According to DFT-r2SCAN, tetragonal Au4Ni3 (No. 139) has a net spin moment of 0.2 μB/atom.

In the lab, unstrained FeGe (cubic B20, P213) shows a saturation moment per atom of 0.5 μB. At the PBEsol+SOC level, kagome FeGe (-3.6% uniaxial strain along [1-100], other dimensions held) shows a net spin moment of 0.7 μB/atom.

At the DFT (LDA) level, B2 TiCo (No. 221) (+4.5% shear strain between [001] and [110]) shows a net spin moment of 0.0 μB/atom.

As measured, unstrained MnAlGe (Cu2Sb type, P4/nmm) has a saturation moment per atom of 0.567 μB. According to AM05, Cu2Sb-type MnAlGe (P4/nmm) (-1% uniaxial strain along [001]) has a net spin moment of 0.7 μB/atom.

At the BEEF-vdW level, orthorhombic SrCuO2 (No. 63) shows a net spin moment of 0.2 μB/atom.

According to M06-SX, trigonal SrIr2O6 (No. 162) (+5.4% shear strain between [11-20] and [1-100]) has a net spin moment of 0.0 μB/atom.

At the DFT (LDA) level, monoclinic Fe9Ge (No. 12) (at 20 GPa) shows a net spin moment of 1.8 μB/atom.

According to DFT (LDA), hexagonal ZrMoS2Te2 (No. 187) has a net spin moment of 0.0 μB/atom.

According to PBEsol+U, BaMoAsO6 (P312) has a net spin moment of 0.1 μB/atom.

At the DFT-r2SCAN level, CrRh4 (I4/m) (+1% uniaxial strain along [100], other dimensions held) shows a net spin moment of 0.3 μB/atom.

When unstrained PtNi3 (Cu3Au type, Pm-3m) is measured, the saturation moment per atom is 0.415 μB (0 K, ordered state). At the DFT-PBEsol level, L12 PtNi3 (Pm-3m) (+1% biaxial strain in the (110) plane) shows a net spin moment of 0.6 μB/atom.

According to DFT-PBEsol, rhombohedral LaBiRuAlO6 (No. 146) has a net spin moment of 0.1 μB/atom.

At the optB88-vdW level, orthorhombic Mg2NiN2 (No. 69) shows a net spin moment of 0.0 μB/atom.

At the LDA+SOC level, MoGeO2 (C2/m) (on the lattice of MoSnO2) shows a net spin moment of 0.0 μB/atom.

At the HISS level, orthorhombic MgVO3 (No. 63) (+0.8% biaxial strain in the (100) plane) shows a net spin moment of 0.2 μB/atom.

At the LDA+U level, tetragonal Cs2CoClF5 (No. 107) shows a net spin moment of 0.6 μB/atom.

According to WC, cubic MnIn (No. 221) (remark: not the ground state) has a net spin moment of 0.0 μB/atom.

According to DFT-HSE06, tetragonal TaPd2Ni (No. 123) (-1.2% biaxial strain in the (001) plane) has a net spin moment of 0.3 μB/atom.

At the DFT-r2SCAN level, tetragonal Mn3NiAs (No. 115) (on the lattice of Mn3PtAs) shows a net spin moment of 0.0 μB/atom.

According to DFT-HSE06, tetragonal Ta2Nb2Fe (No. 139) has a net spin moment of 0.2 μB/atom.

According to revTPSS, cubic Ti3Ge (No. 223) (on the lattice of Ti3Sn) has a net spin moment of 0.2 μB/atom.

At the DFT-HSE06 level, AgCo2BO4 (I-42m) (remark: not the ground state) shows a net spin moment of 0.8 μB/atom.

At the PBEsol+SOC level, tetragonal HfAl2Mn3 (No. 123) (+5.4% shear strain between [100] and [001]) shows a net spin moment of 1.2 μB/atom.

According to HSEsol, rhombohedral Hf2Mn3Ir (No. 166) (-1% biaxial strain in the (11-20) plane) (remark: not the ground state) has a net spin moment of 1.4 μB/atom.